First-principles data

BEEF-vdW gives the (100) facet of CuIr2La2 (Immm, no. 71) (8.6 Å slab) a vacuum work function of 3.19 eV.
DFT (PBEsol) predicts that SnAg4Se5 (I4/m, no. 87) has an elastic stiffness constant C33 of 146.8 GPa, an elastic stiffness constant C44 of 17.12 GPa, a ν (Hill average) of 0.353, a polycrystalline longitudinal sound velocity of 3.796 km/s, a transverse elastic wave velocity in the polycrystal of 1.807 km/s and a Debye temperature from elastic constants of 220.4 K.
SevenNet-l3i5 (machine-learned potential) predicts that ZrTiAs2Te2 (Imm2) has a bulk elastic modulus of 72 GPa.
DFT (r2SCAN) predicts that In3NAsSb (Cm, no. 8) has an E_form of -0.08 eV/atom.
optPBE-vdW gives Pt3Ni3Fe4V2 (I4/mmm, no. 139) a net spin moment of 1.00 μB/atom.
PET-OMAD-S (machine-learned potential) gives Sn2GaPd3Sr3 (Amm2, no. 38) an E_form of -0.69 eV/atom.
hybrid DFT (HSE06) gives Ir4RuW5 (P4/mmm, no. 123) a DOS within ~0.2 eV of E_F of 0.410 states/eV per atom.
AM05 predicts that the (001) surface of GeO2 (C2/m) (6.0 Å film) has an electron affinity of 5.35 eV.
DFT (r2SCAN) gives the (110) facet of Ni4Pd4Rh (I4/mmm, no. 139) (5.6 Å slab) a γ_surf of 1.75 J/m^2.
DFT (r2SCAN) gives Zn substituting for Cu (next to 3 Ag and 9 Cu) in Ag3Cu2 (R-3m) (1 in 16) (remark: doubtful) a substitutional energy of -0.39 eV.
DFT (r2SCAN) gives a Zr dopant on an Y site in In9Y2La (P4/mmm, no. 123) (1 out of 4) a substitutional energy of 0.96 eV.
DFT (PBEsol) predicts that the (110) facet of PtCe (Cmcm, no. 63) (3.6 Å slab) has a γ_surf of 1.35 J/m^2.
OFR2 gives Al3Nb2Hf4C3 (C2/c, no. 15) a DOS within ~0.4 eV of E_F of 0.350 states/eV per atom.
DFT (PBEsol) predicts that the (101) surface of TaW4Mo5 (P4/mmm) (12.4 Å film) has a vacuum work function of 4.05 eV.
AM05 gives a neutral Ni monovacancy in NiRb2F4 (I4/mmm, no. 139) (28 atoms per supercell, pure elements as reference) (remark: doubtful: it includes the strain energy of another functional's geometry) a formation energy of 1.66 eV.
TPSS gives bismuthinite (Bi2S3) (Pnma, no. 62) an average electron effective mass of 0.36 m₀. In the lab, Bi2S3 (Pnma) shows an electron mass of 0.76 m_e (polycrystal, 3.4e+19 carriers per cm³, 295 K).